Calculated properties

Zr₅TiN₆ in Pmmm, no. 47, hafnium dopant on a zirconium site (site 1 of 3), 1 out of 10
functional: PBE
mean density of states in a window of roughly ±0.4 eV centred on EF: 0.354 states/eV per atom

ZnAl₂P₂I₂, isolated sheet
functional: LAK
remark: doubtful
IP: 5.19 eV

W₃Mo₂(110) surface in C2/m, no. 12, 12.6 Å thin film
functional: PBEsol
surface formation energy: 3.58 J/m2

LiGa₃ in Pm3̄m, no. 221, hafnium dopant on a lithium site, 1 out of 8
functional: MS2
mean density of states in a window of roughly ±0.4 eV centred on EF: 0.341 states/eV per atom

Sn₂GeSi in P3m1, no. 156
functional: PBE
a-axis lattice constant: 4.289 Å
unit-cell parameter c: 7.233 Å
density: 4.872 g/cm^3
mean NN distance: 2.613 Å
smallest separation between two non-hydrogen atoms: 2.570 Å

Cu₂Al₃(0001) surface in P3̄m1, no. 164, 10.0 Å thin film
functional: PW91
remark: doubtful
mean density of states in a window of roughly ±0.2 eV centred on EF: 0.369 states/eV per atom

MgTaNbO6 in P-421m, (101) surface, 8.4 Å film
functional: HSE06
calculated band-gap energy: 4.24 eV

zinc-blende SnC
functional: LDA
a-axis lattice constant: 5.000 Å

Ag₄AuCuSn₆ in R3̄, no. 148
functional: r2SCAN
mean density of states in a window of roughly ±0.4 eV centred on EF: 0.358 states/eV per atom

VN(110) surface in F4̄3m, no. 216, 4.6 Å thin film
functional: LDA
mean NN distance: 1.832 Å
separation of the film's two opposite outermost atomic planes: 3.448 Å
shortest interatomic distance: 1.783 Å

SnSiO4 in Cmmm, (010) surface, 9.7 Å film
functional: PBE
IP: 6.92 eV

MnNiSeTe(112̄0) surface in P3m1, no. 156, 5.8 Å thin film
functional: PBE
max. atomic spin moment ms: 3.381 μ_B

Al₃InN₄ in P4̄3m, no. 215, tin dopant on an indium site, 1 out of 4
functional: mBJ
remark: doubtful
total magnetization of the cell: 0.312 μ_B
max. atomic spin moment ms: 0.024 μ_B

ZnSe
functional: PET-OMat-S+D3(BJ) (machine-learned potential)
average volume per atom: 22.7 Å³ per atom
measured: volume 22.55 Å³/atom (diffraction)

In₄AsP₃ in P4̄3m, no. 215
functional: GFN1-xTB (tight binding)
transverse acoustic velocity vT in polycrystalline form: 2.123 km/s
Debye temperature (elastic): 237.0 K

PbCa₂F₆(101̄0) surface in P3̄m1, no. 164, 10.3 Å thin film
functional: PBEsol
mean NN distance: 2.272 Å
separation of the film's two opposite outermost atomic planes: 9.437 Å
shortest interatomic distance: 2.095 Å